First-principles data

PBE predicts that GeSi7C8 [P3m1] (-2.25% uniaxial strain along [0001]) has an average electron effective mass of 0.34 m₀.
r2SCAN+rVV10 gives In3GaSe3S [P3m1] (+1.5% biaxial strain in the (0001) plane) an average electron effective mass of 0.11 m₀.
rev-vdW-DF2 predicts that H2S [P42nm] has an average electron effective mass of 0.36 m₀.
PBE predicts that RbAu3Se2 [P-3m1] (+3.6% biaxial strain in the (0001) plane) has an average electron effective mass of 0.30 m₀.
PBEsol gives In6WO12 [R-3] (+1.5% biaxial strain in the (0001) plane) an average electron effective mass of 0.24 m₀.
r2SCAN predicts that CsNaF2 [R-3m] (+1.5% biaxial strain in the (0001) plane) has an average electron effective mass of 0.45 m₀.
RPBE predicts that ZrSiC2 [P3m1] (remark: doubtful) has an average electron effective mass of 0.66 m₀.
vdW-DF-C09 gives alpha-MgH2 [P42/mnm] (at 8 GPa) an average electron effective mass of 0.53 m₀.
r2SCAN predicts that HfZrTi2O8 [P422] (-1.5% uniaxial strain along [110]) has an average electron effective mass of 3.36 m₀.
PBEsol gives cubic Rb2AgSbCl6 (-2.4% biaxial strain in the (111) plane) an average electron effective mass of 0.35 m₀.
PBE+D3(BJ) gives InGaZnO4 [R3m] an average electron effective mass of 0.19 m₀. In the lab, InGaZnO4 (R-3m) shows an electron mass of 0.2 m_e (Seebeck coefficient against carrier density).
PBE gives SnSi7C8 [R3m] an average electron effective mass of 0.44 m₀.
r2SCAN gives NaLiMg2F6 [Amm2] (at 5 GPa) an average electron effective mass of 0.59 m₀.
revPBE predicts that a sheet of GeTe (remark: doubtful) has an average electron effective mass of 0.11 m₀.
LDA predicts that calcite-type GaBO3 [R-3c] (+1% biaxial strain in the (10-10) plane) has an average electron effective mass of 0.60 m₀.
PBE gives K4Cl3Br [Pmmm] (+2.4% biaxial strain in the (010) plane) an average electron effective mass of 0.37 m₀.
PBEsol predicts that ScCu2GaO4 [P-3m1] has an average electron effective mass of 0.47 m₀.
PBE+D3(BJ) predicts that Sc2SeTe2 [R3m] has an average electron effective mass of 0.46 m₀.
LDA gives TiGeSi2N4O2 [P1] (+2% uniaxial strain along [010]) (remark: doubtful) an average electron effective mass of 1.37 m₀.
PBE+D3(BJ) predicts that Ge3SiO8 [R-3] (+1.6% uniaxial strain along [1-100], other dimensions held) has an average electron effective mass of 0.19 m₀.
PBE+D3(BJ)-ATM predicts that Ba2SnZrO6 [P4/mmm] has an average electron effective mass of 0.31 m₀.
PBEsol predicts that GaAlN2 [Pmc21] (-1% uniaxial strain along [010]) has an average electron effective mass of 0.25 m₀.
r2SCAN predicts that Pb3ZrTi2O9 [Pmm2] (remark: doubtful) has an average electron effective mass of 1.22 m₀.
r2SCAN predicts that CsCl-type CsBr (at 1 GPa) has an average electron effective mass of 0.43 m₀.
GFN1-xTB (tight binding) predicts that γ-CuI [F-43m] (-2.25% biaxial strain in the (111) plane) has an average electron effective mass of 0.16 m₀. Experimentally, unstrained CuI (F-43m) has an electron mass of 0.3 m_e (quoted handbook value).
r2SCAN+D3(BJ) predicts that HgZn3S2Se2 [Pmm2] has an average electron effective mass of 0.12 m₀.
vdW-DF gives Cu3BrI2 [Cm] (Cm order) an average electron effective mass of 0.19 m₀.
LDA predicts that In2Ga2Al3P7 [I-4m2] (-1% uniaxial strain along [001]) has an average electron effective mass of 0.33 m₀.
PBE gives Ti2N2O [Cmc21] (+1.2% shear strain between [100] and [001]) an average electron effective mass of 0.95 m₀.
WC gives Ag2AlGaSe4 [I-4] an average electron effective mass of 0.09 m₀.
LDA gives GeSiC2 [P-4m2] an average electron effective mass of 0.31 m₀.
PW91 gives AlBN2 [P-6m2] (at 4 GPa) an average electron effective mass of 0.59 m₀.